DFT results

rhombohedral Ag3TaSSe3 in R3m by PET-MAD-S 1.6+D3(BJ) (machine-learned potential) => elastic modulus C44 13.91 GPa, Poisson's ratio νH in the Hill approximation 0.340, longitudinal wave speed cL in a polycrystal 2.454 km/s, speed of sound (shear waves, polycrystal) 1.209 km/s, elastic Debye temperature θD 132.0 K
zinc-blende cadmium monoxide, at 3 GPa by GGA-PBEsol => cell volume per atom 15.9 Å³/atom; vs lab value: CdO (Fm-3m) at ambient pressure: volume = 12.95 Å³/atom (diffraction)
rhombohedral ordered IrAsSe0.75S0.25 in R3 by r²SCAN (remark: without LO-TO splitting) => highest optical phonon frequency at Γ 352 cm-1
2H-tungsten(IV) telluride in P63/mmc, -0.8% uniaxial strain along [0001] by vdW-DF-cx (remark: without LO-TO splitting) => highest optical phonon frequency at Γ 249 cm-1
trigonal ordered ZnSe0.5Te0.5 in P3m1 by MACE-MPA-0+D3(BJ) (machine-learned potential) => formation energy from the elements -0.51 eV/atom
Ir3PtAl4 in Pmmm by N12 => electronic density of states near the Fermi level (within about 0.2 eV) 0.216 states/eV per atom
MgCd4O5 in I4/m by HSE => calculated bandgap 1.33 eV
CuPt-ordered In0.5Al0.5P in R3m by GFN1-xTB (tight binding) => cell volume per atom 23.8 Å³/atom
A15 V3Pt in Pm-3n, -0.75% uniaxial strain along [110] by HSE => calculated bandgap 0.00 eV; vs lab value: unstrained V3Pt (A15, Pm-3n): band gap = 0 eV (a metal, no gap)
Mg4AuGa in I422 by GGA-PBEsol (remark: without LO-TO splitting) => highest optical phonon frequency at Γ 258 cm-1
orthorhombic B4P3N in Imm2 by rVV10 => wavenumber of the lowest-lying optical phonon at the Brillouin zone centre (negative if imaginary) 16.41 cm-1
Ba2Zn3Si in P-6m2 by PET-OMAD-S (machine-learned potential) => compression modulus 39 GPa
monoclinic AlSbSe3 in C2/m by rVV10 => hole effective mass mh* harmonically averaged over directions 0.838 mₑ, arithmetic mean of the Voigt and Reuss shear moduli 9.06 GPa, polycrystalline Young's modulus (Hill) 24.07 GPa, Poisson's ratio νH in the Hill approximation 0.329
RhPdZnAl in P4mm by HSE => compression modulus 176 GPa
orthorhombic magnesium aluminium oxide in Imma by HSE (remark: doubtful: it includes the strain energy of another functional's geometry) => formation energy from the elements -3.10 eV/atom; vs lab value: MgAl2O4 (spinel, Fd-3m): formation enthalpy = -2299.9 kJ/mol
BeS in P42/mnm by rVV10 => cell volume per atom 15.3 Å³/atom
tetragonal YScGa2O4Se2 in I4mm by HISS => calculated bandgap 2.49 eV
bct elemental silicon in I4/mmm by r²SCAN => unit cell dimension a 6.649 angstrom, unit-cell parameter c 3.842 angstrom, crystal density 2.197 g cm⁻³, average nearest-neighbor distance 2.342 angstrom, min. Si–1NN distance 2.342 angstrom, distance from Si to its farthest first-shell neighbor 2.378 angstrom; vs lab value: Si (phase not stated): density = 2.33 g/cm³ (p+ diffused layer)
CuIn2 in Fm-3m by r²SCAN => cell volume per atom 20.8 Å³/atom
hexagonal TeAsBr in P63mc by rVV10 => elastic modulus C13 18.24 GPa, elastic modulus C33 40.71 GPa, elastic modulus C44 14.49 GPa, Poisson's ratio νH in the Hill approximation 0.270
tetragonal tantalum digermanide in I4/mmm by DFT-LDA => wavenumber of the lowest-lying optical phonon at the Brillouin zone centre (negative if imaginary) 168.2 cm-1
GaAsSiO in P4/nmm by GGA-PBEsol => wavenumber of the lowest-lying optical phonon at the Brillouin zone centre (negative if imaginary) -236.5 cm-1
monoclinic yttrium sesquioxide by SevenNet-0+D3(BJ) (machine-learned potential) => cell volume per atom 13.9 Å³/atom; vs lab value: Y2O3 (Ia-3): volume = 15.07 Å³/atom (298 K, diffraction)
NbAu in Cmme by DFT-LDA => formation energy from the elements -0.16 eV/atom
ilmenite-type MgSnO3 in R-3 by DFT-LDA => cell volume per atom 10.9 Å³/atom
hexagonal CdHOBr in P63mc by HISS => calculated bandgap 3.48 eV
hexagonal Ti3CuN2 in P63/mmc by DFT-LDA => cell volume per atom 11.0 Å³/atom
In4P2AsSb in I-4 by GFN1-xTB (tight binding) => elastic modulus C44 17.44 GPa, Poisson's ratio νH in the Hill approximation 0.384, hardness (Vickers, empirical estimate) 2.250 GPa, longitudinal wave speed cL in a polycrystal 3.892 km/s, speed of sound (shear waves, polycrystal) 1.690 km/s, elastic Debye temperature θD 185.9 K
cubic K2BiRuO6 in Fm-3m by SevenNet-0 (machine-learned potential) => longitudinal wave speed cL in a polycrystal 5.448 km/s, speed of sound (shear waves, polycrystal) 3.035 km/s, elastic Debye temperature θD 409.9 K
orthorhombic Mo2NiRh in Cmmm by DFT-LDA => cell volume per atom 13.3 Å³/atom
cubic HfRuCoGa in F-43m by MACE-MPA-0 (machine-learned potential) => wavenumber of the lowest-lying optical phonon at the Brillouin zone centre (negative if imaginary) 162.1 cm-1
rhombohedral RbBiOTe in R3m by r2SCAN+rVV10 => calculated bandgap 1.40 eV